zinc blende SiGe, (110) face, 3.9 Å film, hydrogen-capped
functional: HSE06@PBE
electron affinity χ: 2.53 eV

ScAu2InO4 (No. 164), neutral oxygen monovacancy (next to 1 Au and 3 Sc), 32-atom cell, from the pure elements
functional: SevenNet-l3i5+D3(BJ) (machine-learned potential)
formation enthalpy: 3.83 eV

ScAlO3 (No. 161)
functional: r²SCAN
hole eff. mass (directional harmonic avg.): 1.112 m0

HfZrO4 (Pc), (010) surface, 10.6 Å film
functional: PBE
average nearest-neighbour interatomic distance: 2.021 Å
film thickness (nucleus to nucleus): 10.27 Å
shortest nearest-neighbor distance: 1.978 Å

Hf3SSe5 (No. 8), isolated sheet, 1 layer
functional: PET-OMAD-S+D3(BJ) (machine-learned potential)
energy of cleavage: 0.70 J/m^2

libethenite (HCu2PO5), nitrogen substituting for oxygen (site 2 of 4), 1 in 20
functional: r²SCAN
remark: doubtful: the moment doesn't fit the electron count, so bands are partly filled on this k-mesh
computed ε(lowest unoccupied) − ε(highest occupied): 0.000 eV

Si-I, (001) face, 10.9 Å film, hydrogen-capped
functional: r²SCAN
E_vac − E_VBM: 5.18 eV

low-temperature Mn4Al11, molybdenum substituting for manganese (site 1 of 2), 1 in 8
functional: LDA
total spin moment per cell: 2.975 Bohr magnetons
max. atomic spin moment ms: 1.249 Bohr magnetons

CuPt-ordered InGaP2 (R3m), (11-20) surface, 8.1 Å film
functional: MS2
remark: doubtful: it includes the strain energy of another functional's geometry
surface formation energy: 0.69 J/m^2

rhombohedral Sb2Se3 (No. 166)
functional: PBE+D4
average volume per atom: 26.2 Å³/atom
lab value: Sb2Se3 (Pnma): volume = 27.09 Å³/atom (diffraction)

BiSb3Te6 (No. 6)
functional: PET-MAD-S 1.6+D3(BJ) (machine-learned potential)
remark: without LO-TO splitting
top zone-centre optical mode: 175 cm-1

PtSe2 (No. 12)
functional: PBE+D3(BJ)
unit-cell parameter a: 6.532 Å
b lattice parameter: 3.773 Å
unit-cell parameter c: 4.816 Å
crystallographic density Dx: 9.878 g/cm³
average nearest-neighbour interatomic distance: 2.526 Å
mean interatomic distance between platinum and its 6 nearest neighbouring atoms: 2.526 Å
lab value: PtSe2 (P-3m1): density = 9.53 g/cm³